SiO2 (C2/c) | non-SCC DFTB (tight binding) | mean atomic volume 13.9 Å^3/atom [measured: volume = 17.22 Å³/atom (diffraction)]